Calculated properties

Formula	Symmetry	Case	Functional	Remark	Result	lab value
trigonal CsK2At3	P-3m1	(10-10)-oriented surface, thickness t = 18.1 Å	LDA	-	electron affinity χ 2.6 eV	-
Ge5S2Se2Te	R3m	-	r2SCAN+SOC	doubtful: the gap is so narrow that the bands may be inverted	CBM effective mass 0.27 m0	-
monoclinic Ga2AlAsSb2	Pm	neutral point defect V_{Al} (next to 1 As and 3 Sb), 24-atom supercell, referenced to the pure elements	r2SCAN	doubtful	E_f 2.6 eV	-
Cr4BC	I422	-	MN12-SX	-	theoretical band gap 0.0 eV	-
TaCo2Ni	-	(0001) film, about 12 Å thick (on the ordered crystal's own axes), with Ir for the outermost Co	PBEsol	-	mean nearest-neighbour distance 2.500 Å; thickness excluding van der Waals radii 10.53 Å; shortest interatomic distance between a substituted site and the remainder of the film 2.556 Å	-
tetragonal Ag3CuAl3	I4mm	point defect Pb_{Ag} (next to 4 Ag, 5 Al and 4 Cu), 1/15 substitution	r2SCAN+rVV10	-	energy of substitution 1.6 eV	-
AgSe2NbO7	Cmcm	Al substituting for Se, 1 in 8	DD-RSH-CAM	doubtful	theoretical widest band gap in the vicinity of the Fermi level 2.764 eV	undoped AgSe2NbO7 (Cmcm): band gap 3.12 eV (powder, 295 K, diffuse reflectance)
monoclinic ScBi2S4Cl	C2/m	-	PBEsol	-	CBM effective mass 0.25 m0	-
tetragonal LiZr3	I4/mmm	neutral point defect V_{Li}, simulation box of 32 atoms	HSE06	-	density of states within about 0.4 eV of the Fermi energy 0.907 states/eV per atom	-
orthorhombic CsK5S6	Amm2	-	TPSS	doubtful: it includes the strain energy of another functional's geometry	ΔH_mix relative to KS (P-62m) and CsS (P-62m) 6.38 meV per atom	-
trigonal GdPdIn	P31m	neutral point defect V_{Pd} (9-fold site), 27-atom supercell, referenced to the pure elements	PBEsol	-	E_f 2.1 eV	-
Ta4Se3S3	Pm	-	PET-OMat-S (machine-learned potential)	-	V/N 19 Å3/atom	-